First-principles data

[DFT (PBEsol)] TaGeSi [Fdd2, orthorhombic]: atomic volume = 15.2 Å³ per atom
[DFT (PBE)] BC8 silicon (remark: doubtful; without LO-TO splitting): highest phonon wavenumber at q = 0 (without LO–TO splitting) = 446 cm-1; vs observed: Si (Fd-3m): highest zone-centre phonon = 520.9 cm⁻¹ (Raman)
[CHGNet 0.3.0 (machine-learned potential)] rock salt potassium fluoride, +1.5% axial strain in the [111] direction: atomic volume = 20.6 Å³ per atom; vs observed: unstrained KF (Fm-3m): volume = 19.11 Å³/atom (diffraction)
[DFT (PBEsol)] Ge2SeTe [P3m1, trigonal], +0.75% axial strain in the [11-20] direction (remark: doubtful: the gap is so narrow that the bands may be inverted): electron effective mass = 0.15 m₀
[DFT (PBEsol)] SiTi [Fm-3m, cubic], (001)-plane biaxial strain: -0.5% (remark: without LO-TO splitting): highest phonon wavenumber at q = 0 (without LO–TO splitting) = 418 cm-1
[DFT (PBE)] Rb6FeSb3 [P2_1/m, monoclinic]: maximum spin magnetic moment on a single atom = 2.760 μ_B
[AM05] Al2NP [R-3m, rhombohedral]: theoretical bandgap energy = 0.00 eV
[revPBE] Fe2PtPd [Pmmm, orthorhombic], fixed Fe2PtNi cell: electronic density of states near the Fermi level (within about 0.2 eV) = 0.582 states/eV per atom, average band velocity magnitude at E_F = 4.799 10⁵ m/s, spin polarisation in the vicinity of the Fermi level = -30.64 %, maximum spin magnetic moment on a single atom = 2.768 μ_B
[DFT (PBEsol)] trirutile zinc tantalate: atomic volume = 11.5 Å³ per atom; vs observed: ZnTa2O6 (Pbcn): volume = 11.32 Å³/atom (diffraction)
[MACE-MPA-0 (machine-learned potential)] In2Ga2AlAs5 [C2, monoclinic]: modulus of rigidity (Hill average) = 25.84 GPa, Hill-averaged Young's modulus = 67.67 GPa, highest Gamma-point phonon wavenumber of the calculated cell = 331.8 cm-1, E_rel (reference: Imm2 ordering, 40% unlike pairs) = -0.266 meV per atom
[DFT (PBE)] barium monogermanide [Cmcm, orthorhombic]: electronic density of states near the Fermi level (within about 0.2 eV) = 0.316 states/eV per atom, average band velocity magnitude at E_F = 3.603 10⁵ m/s, polarization-averaged intraband plasma energy = 2.028 eV, (ρλ)_avg over directions = 55.47 10⁻¹⁶ Ω m²
[DFT (PBEsol)] SnZn3Zr4O12 [Im-3, cubic], fixed SnZn3Ti4O12 cell: theoretical minimum direct band gap = 3.383 eV